{"formula": "Mn-Co-Ga compound Mn2CoGa", "sg": "P4mm", "case": "in the Mn2CoAl lattice", "xc": "HSE06 hybrid DFT", "remark": "doubtful: it relaxed to a cell whose proportions differ from the given one's by over 8%", "calculated bandgap [eV]": 0.00, "experiment": "unstrained Mn2CoGa (F-43m): band gap 0 eV (metallic, no gap)"}
{"formula": "Ag3PSe4", "sg": "P-43m", "xc": "HSE06 hybrid DFT", "remark": "doubtful", "calculated bandgap [eV]": 0.24}
{"formula": "Y3GaN (yttrium gallium nitride)", "sg": "Pm-3m", "xc": "HISS", "calculated bandgap [eV]": 0.00}
{"formula": "ordered Cd0.6Mg0.4S", "sg": "I-4m2", "xc": "r2SCAN meta-GGA", "calculated bandgap [eV]": 2.34}